First-principles data

CsRb2Au3SbAs [R3m] by DFT-HSE06 => formation energy -0.5 eV/atom
Ba2LaIrO6 [R-3] by r2SCAN+rVV10 => density of states within about 0.4 eV of the Fermi energy 0.296 states/eV per atom, spin polarization P close to the Fermi level -92.63 %, highest spin moment of any atom 1.002 Bohr magnetons
In<sub>13</sub>Bi<sub>3</sub> [#38], point defect H<sub>i</sub><sup>0</sup>, 32-atom simulation cell by DFT-PBEsol => displacement d<sub>max</sub> of the most displaced host atom 0.429 Å
Hf<sub>2</sub>GeSiO<sub>8</sub> [#5], point defect In<sub>Hf</sub> (site 1 of 2), 1/4 substitution by AM05 => total spin moment m<sub>s</sub> of the cell 1 Bohr magnetons, highest spin moment of any atom 0.092 Bohr magnetons
Be2HgZnS4 [Cm], (010) surface, 7.3 Å film by DFT-HSE06 => theoretical band gap E<sub>g</sub> 3.3 eV
Co<sub>7</sub>Pd<sub>2</sub>Ni [#156], point defect Cu<sub>Co</sub> (site 4 of 7), 3.57% Cu-doped by DFT-PBEsol => density of states within about 0.4 eV of the Fermi energy 0.977 states/eV per atom, spin polarization P close to the Fermi level -62.12 %, total spin moment m<sub>s</sub> of the cell 50.89 Bohr magnetons, highest spin moment of any atom 1.818 Bohr magnetons
Pd<sub>4</sub>PtTe [#12] by DFT-PBEsol (remark: doubtful: the cell and its end members may not have kept one structure) => formation energy referenced to the C2/m phases of Pd<sub>5</sub>Te and Pt<sub>5</sub>Te -10.91 meV atom⁻¹
(100)-oriented SrMgZnGe<sub>2</sub> surface [#119], film thickness 8.8 Å by r2SCAN+SOC => density of states within about 0.2 eV of the Fermi energy 0.317 states/eV per atom
CsRb<sub>2</sub>MgBr<sub>5</sub> [#71], point defect V<sub>Br</sub><sup>0</sup> (next to 2 Mg), 36-atom host supercell, chemical potentials taken from the elemental phases by DFT-r2SCAN => ΔE<sub>f</sub> 4.2 eV
(001)-oriented Ni<sub>2</sub>AuGa surface [#51], film thickness 12.3 Å by DFT-PBEsol => surface energy per unit area 1.8 J/m^2
MnIr<sub>3</sub>Al<sub>2</sub> [#123], point defect V<sub>Al</sub><sup>0</sup>, 24-atom simulation cell by DFT-r2SCAN => density of states within about 0.4 eV of the Fermi energy 0.478 states/eV per atom, spin polarization P close to the Fermi level -4.83 %, total spin moment m<sub>s</sub> of the cell 0.391 Bohr magnetons, highest spin moment of any atom 3.831 Bohr magnetons
GdAlO<sub>3</sub> [#167], point defect Gd<sub>Al</sub><sup>0</sup>, 40-atom host supercell, chemical potentials taken from the elemental phases by DFT-r2SCAN => ΔE<sub>f</sub> 3.4 eV
alpha-SnS, point defect Ir<sub>Sn</sub>, 1/16 substitution by r2SCAN+rVV10 => total spin moment m<sub>s</sub> of the cell 1 Bohr magnetons, highest spin moment of any atom 0.439 Bohr magnetons
(11-20)-oriented CsRbHCl surface [#160], film thickness 4.5 Å by DFT-PBEsol => surface energy per unit area 0.2 J/m^2
stannite Cu<sub>2</sub>HgGeS<sub>4</sub>, point defect Pb<sub>Cu</sub>, 1/8 substitution by DFT-PBEsol => theoretical E<sub>LUMO</sub> − E<sub>HOMO</sub> 0.000 eV
(110)-oriented CsCl<sub>2</sub> surface [#139], film thickness 10.0 Å by DFT-PBEsol => theoretical band gap E<sub>g</sub> 2.5 eV
Sr<sub>2</sub>RuAlO<sub>6</sub> [#225], point defect V<sub>Sr</sub><sup>0</sup>, 40-atom simulation cell by DFT-r2SCAN (remark: not the ground state) => average outward breathing displacement of the defect's nearest neighbours 0.055 Å, displacement d<sub>max</sub> of the most displaced host atom 0.057 Å
ilmenite-type CaSnO<sub>3</sub>, point defect Ba<sub>Ca</sub>, 1/6 substitution by r2SCAN-L (remark: doubtful: it includes the strain energy of another functional's geometry) => ΔE<sub>sub</sub> 0.9 eV
ordered Sn$_{0.5}$Ge$_{0.5}$Se$_{0.125}$S$_{0.125}$Te$_{0.75}$ [Cm] by rev-vdW-DF2 => formation energy -0.2 eV/atom
TiS<sub>3</sub> [#63], freestanding sheet, 2-layer-thick film by HSE06+D3 => theoretical band gap E<sub>g</sub> 1.0 eV [experimental value: bulk TiS3 (P21/m): band gap 1.3 eV]
HfS<sub>2</sub>Br<sub>2</sub> [#12], freestanding sheet, 1 monolayer by r2SCAN+D3(BJ) => cleavage energy 0.2 J/m^2
Pd<sub>2</sub>AgTe<sub>4</sub> [#227], point defect Bi<sub>Ag</sub>, 1/8 substitution by r2SCAN+SOC => density of states within about 0.4 eV of the Fermi energy 0.558 states/eV per atom
Br$_{2}$Ca$_{2}$FH [P$\bar{4}$m2, tetragonal] by r2SCAN+D3(BJ) (remark: doubtful) => c-axis lattice parameter 7.954 Å
La<sub>2</sub>Pt<sub>3</sub>InSi<sub>4</sub> [#115], point defect V<sub>La</sub><sup>0</sup>, 30-atom simulation cell by DFT-HSE06 => density of states within about 0.4 eV of the Fermi energy 0.279 states/eV per atom
Co<sub>2</sub>Pd [#189], point defect V<sub>Pd</sub><sup>0</sup>, 36-atom simulation cell by DFT-r2SCAN (remark: doubtful) => total spin moment m<sub>s</sub> of the cell 49.27 Bohr magnetons
W<sub>3</sub>Pd [#223] by DFT-r2SCAN => formation energy 0.2 eV/atom
Sc3SiS2 [Immm], neutral H interstitial, 30-atom cell by DFT-PBEsol => density of states within about 0.4 eV of the Fermi energy 0.332 states/eV per atom
Ca<sub>2</sub>Pd<sub>3</sub>Bi [#166] by DFT-HSE06 => bulk modulus B 76 GPa
ZrW<sub>2</sub>O<sub>8</sub> [#164] by DFT (LDA) => directionally averaged hole effective mass (harmonic mean) 2.901 m0
Cd<sub>3</sub>AsI<sub>3</sub> [#6], point defect Ge<sub>As</sub>, 1/4 substitution by DD-r2SCANH => theoretical E<sub>LUMO</sub> − E<sub>HOMO</sub> 0.978 eV, total spin moment m<sub>s</sub> of the cell 1 Bohr magnetons, highest spin moment of any atom 0.245 Bohr magnetons
ordered HgS<sub>0.25</sub>Se<sub>0.75</sub> [#25], point defect V<sub>Hg</sub><sup>0</sup> (next to 1 S and 3 Se), 32-atom simulation cell by DFT-r2SCAN => average outward breathing displacement of the defect's nearest neighbours -0.216 Å, displacement d<sub>max</sub> of the most displaced host atom 0.267 Å
GdNi<sub>4</sub>In [#216] by DFT-PBEsol => unit-cell edge length a 6.965 Å, crystallographic density D<sub>x</sub> 9.964 g cm⁻³, avg. NN distance r<sub>NN</sub> 2.591 Å, mean separation ⟨d⟩ between nickel and its 6 closest neighbors 2.462 Å [experimental value: a = 7.087 Å (295 K, powder X-ray diffraction)]